hexagonal LuCuSi (P63/mmc) / r2SCAN / magnetic moment 0.00 μB per atom
In2GeTe4 (I-4) / a search for surface states (r2SCAN+rVV10) (remark: the crystal distorts in a learned potential) / calculated total extent of surface states into the band gap 0.75 eV
rhombohedral Mg2OsCu3 (0001) (R-3m) / r2SCAN / E_surf 1.49 J/m^2
monoclinic Mg2TeO5 (C2/c) / evGW0 / calculated energy gap 5.87 eV
tetragonal Mg2SnGeP4 (I-4), germanium-site chromium / r2SCAN, against HSE06's band edges / donor depth below Ec 2.13 eV / acceptor ionization energy ΔEA from the valence band edge 1.38 eV / deepest defect energy level (above the VBM or below the CBM, whichever is closer) 0.89 eV
rhombohedral Zr3O (R-3c), hydrogen interstitial / r2SCAN / interstitial hydrogen binding energy 0.53 eV / partial atomic volume of a single added H atom 0.7 Å3 / change in total magnetization of the cell upon insertion of one H atom 0.00 μ_B
monoclinic Pb8PdSn7Te16 (110) (Cm) / r2SCAN / E_surf 0.27 J/m^2
monoclinic CaLa2CoO6 (P21/c) / r2SCAN / mass per unit volume 6.14 g/cm^3 / cohesive energy 5.99 eV per atom
monoclinic Cu2MgSiTeSe3 (Cm) / r2SCAN+rVV10 (remark: with most of the surface rearranged) / area fraction of the dominant facet family in the Wulff shape 25 %
orthorhombic LuCuO3 (210) (Pnma) / r2SCAN (remark: may be polar) / E_surf 1.35 J/m^2
Y17CrZr6O36 (P1) / r2SCAN / mass per unit volume 5.19 g/cm^3 / energy relative to competing phases 107 meV atom⁻¹ / cohesive energy 7.14 eV per atom
monoclinic Sr3CaIr2O9 (P21/c) / r2SCAN (remark: the magnetic order is undecided) / magnetic moment 0.27 μB per atom
KCuHfTe3 (Cmcm) / the study of doping limits (r2SCAN+rVV10, against HSE06's band edges) / p-type doping limit relative to the valence band maximum -0.75 eV / upper limit of the Fermi level under n-type doping, measured down from the CBM 0.04 eV
orthorhombic W3Cr5 (211) (Amm2) / r2SCAN / E_surf 3.22 J/m^2
trigonal caesium hexafluorohafnate (Cs2HfF6) (P-3m1), pH: 7 / a Pourbaix diagram (r2SCAN, with tabulated energies of ions and oxides) / aqueous decomposition free energy ΔG_pbx at 1.23 V and pH 7 0.27 eV per atom / dissolved plus gaseous atom fraction on an O- and H-free basis (pH = 7, E = 1.23 V) 89 % / volume of O-bearing solid corrosion products normalized to the volume of material consumed (pH 7, 1.23 V) 0.2
Ti3GaC2 (P63/mmc), (10-11) surface / PBEsol / E_surf 2.41 J/m^2
tetragonal ScSbSe (P4/nmm) / r2SCAN / volume per atom 24.4 Å³/atom
tetragonal Ti4NbC4 (001) (I4/m) / the study of adsorption in HSE06 (starting from r2SCAN's structures) / Ead of H using HSE06 -1.03 eV / Ead of N using HSE06 -2.98 eV / ΔΔE_ads(H − N) from HSE06 hybrid DFT 1.95 eV
tetragonal ScAsTe (P4/nmm) / r2SCAN+D4 / magnetic moment 0.00 μB per atom
tetragonal LuZnGe2 (P4/mmm) / r2SCAN / shear modulus μ 32 GPa / Young modulus 86 GPa
orthorhombic silicon diarsenide / vdW-DF-cx / energy barrier for interlayer sliding 3.42 meV Å⁻² / interlayer sliding barrier (at the harder gap if there are two) 3.42 meV Å⁻²
LiZnI3 (Cmc21) / HSE06+D3 / volume per atom 30.8 Å³/atom
orthorhombic Zr4AlC2 (Cmcm) / r2SCAN / shear modulus μ 101 GPa / Young modulus 247 GPa
hexagonal Sc2AlHf2N3 (P63/mmc) / r2SCAN / formation energy -1.67 eV per atom
Ba3Nb16O23 (Cmmm), (010) surface / r2SCAN / E_surf 0.83 J/m^2
PbSb2O6-type calcium metaantimonate (P-31m) / HSE06 (remark: or more) / minimum vertical separation between the two lowest conduction bands near the CBM (HSE06) 3 eV
monoclinic lead cobalt tungstate (Pb2CoWO6) (C2/m), (10-1)-oriented surface / r2SCAN+rVV10 / depth of the conduction band minimum below the vacuum level in semilocal DFT 4.15 eV / ionization potential (semilocal DFT) 5.04 eV
pavonite (AgBi3S5) / r2SCAN+rVV10 / mass per unit volume 6.75 g/cm^3 / energy relative to competing phases -3 meV atom⁻¹ / cohesive energy 3.29 eV per atom; vs measured: density 6.79 g/cm³ (pavonite, X-ray density from cell)
monoclinic BaMn3O6 (P21/c) / r2SCAN+U / magnetic moment 0.00 μB per atom
CaCu5-type SrCu5 (P6/mmm) / r2SCAN / formation energy -0.05 eV per atom
orthorhombic Sr2MoO4 (Cmce) / r2SCAN+U / calculated energy gap 1.15 eV; vs measured: Sr2MoO4 (I4/mmm): band gap 0 eV (a metal, no gap)
schafarzikite-type NiSb2O4 / r2SCAN / formation energy -1.36 eV per atom